Calculated properties

- LiZn4P3 [Cm, #8]: r2SCAN cell volume per atom 17.1 Å^3/atom
- KAs4O6Br [P6/mmm]: vdW-DF-cx cell volume per atom 17.9 Å^3/atom [experiment: volume = 17.91 Å³/atom (diffraction)]